First-principles data

- HfVTi2O8 [Cmm2, no. 35], +1% biaxial strain in the (100) plane, other dimensions held: optB86b-vdW largest spin moment on one atom 0.905 μB
- HfW [Cmmm, no. 65]: DFT (LDA) density of states within about 0.2 eV of the Fermi level 1.121 states/eV per atom, mean Fermi velocity 5.371 10⁵ m/s
- TiWSn6 [C2/m, no. 12]: DFT-PBE density of states within about 0.2 eV of the Fermi level 0.803 states/eV per atom, spin polarisation near the Fermi level 7.34 %, largest spin moment on one atom 0.454 μB
- NiHgZn2 [P4/mmm, no. 123]: PET-OMat-S (machine-learned potential) formation energy -0.03 eV/atom
- GeSi2O6 [C2], +2.4% uniaxial strain along [100], other dimensions held: DFT (LDA) calculated smallest direct gap 5.289 eV
- Cs2HgF4 [I4/mmm, no. 139], +3% biaxial strain in the (001) plane, other dimensions held: WC energy relative to the unstrained cell 6.625 meV/atom, mean in-plane stress, positive in tension 1.505 GPa
- delta′-NbN [P63/mmc], started as P63/mmc: DFT (LDA) density of states within about 0.2 eV of the Fermi level 0.212 states/eV per atom, mean Fermi velocity 4.513 10⁵ m/s
- LuNbO4 (lutetium niobate) [P2/c, no. 13]: DFT-PBEsol mean distance from the Lu site to its 8 nearest neighbours 2.308 Å
- NdLaCo10 [Pmmm]: DFT-PBE (remark: doubtful) spin polarisation near the Fermi level -22.79 %
- fluorite-type cobalt disilicide, +1.5% uniaxial strain along [110]: DFT (LDA) volume 12.3 Å³/atom [measured: unstrained CoSi2 (Fm-3m): volume 12.87 Å³/atom (diffraction)]
- SrNi3O4 [R-3c, no. 167]: PBE+U magnetic moment 0.00 μB/atom
- Ag2GaVTe4 [I-4], +1% uniaxial strain along [001]: DFT (LDA) magnetic moment 0.25 μB/atom
- AuIn4 [I4/mmm, no. 139]: PET-OMat-S (machine-learned potential) (remark: doubtful: it relaxed to a cell whose proportions differ from the given one's by over 8%) elastic constant C11 42.54 GPa, elastic constant C12 31.52 GPa, elastic constant C13 36.02 GPa, elastic constant C33 57.36 GPa, elastic constant C44 -4.23 GPa
- PbZrO3 (lead zirconate) [Pm-3m, no. 221], on the lattice of PbTiO3: PBE+rVV10L calculated smallest direct gap 2.408 eV
- Cd2HgS2Se [Imm2]: PET-MAD-S 1.6 (machine-learned potential) shear modulus (Hill average) 14.28 GPa, Young's modulus (Hill average) 39.39 GPa, Poisson's ratio (Hill average) 0.380, longitudinal speed of sound in a polycrystal 3.538 km/s, transverse speed of sound in a polycrystal 1.558 km/s, elastic Debye temperature 175.1 K
- ordered WGe0.25Si1.75 [Pm, no. 6], +5.4% shear strain between [100] and [010]: DFT-PBE density of states within about 0.4 eV of the Fermi level 0.166 states/eV per atom, energy relative to the unstrained cell 22.92 meV/atom, shear stress 9.631 GPa
- HfSi3O8 [C222, no. 21]: DFT-PBEsol (remark: without LO-TO splitting) highest zone-center phonon 926 cm-1
- Nb4As3P [P1], P1 order with 38% unlike pairs: r2SCAN+D3(BJ)-ATM (remark: doubtful: it includes the strain energy of another functional's geometry) energy relative to the Cm order 0.293 meV/atom
- ordered GeS0.5Se0.5 [Pmn21, no. 31]: r2SCAN+rVV10 lowest optical phonon at the zone centre (negative if imaginary) 38.55 cm⁻¹
- L10 NiFe [P4/mmm, no. 123], -0.5% biaxial strain in the (001) plane: DFT-PBE magnetic moment 1.61 μB/atom [measured: unstrained Fe0.5Ni0.5 (alloy, Fm-3m): saturation moment per atom 1.69 μB (experimental value quoted from Swartzendruber et al.)]
- ordered Cd0.5Zn0.5S0.5Se0.5 [P3m1, no. 156], +1.12% shear strain between [0001] and [11-20]: PBE+D3(BJ) energy relative to the unstrained cell 0.169 meV/atom, shear stress 0.191 GPa
- In5TlBi6 [P-4m2, no. 115]: PET-MAD-S 1.6 (machine-learned potential) shear modulus (Hill average) 7.94 GPa, Young's modulus (Hill average) 22.04 GPa, elastic constant C11 52.07 GPa, elastic constant C12 42.35 GPa, elastic constant C13 32.65 GPa, elastic constant C33 28.40 GPa
- scacchite (MnCl2) [R-3m]: HSE03 (remark: not the ground state) calculated band gap 4.17 eV
- InGa3Al2P6 [Pm, no. 6], +0.5% uniaxial strain along [010]: GW (G0W0@PBE) calculated smallest direct gap 2.193 eV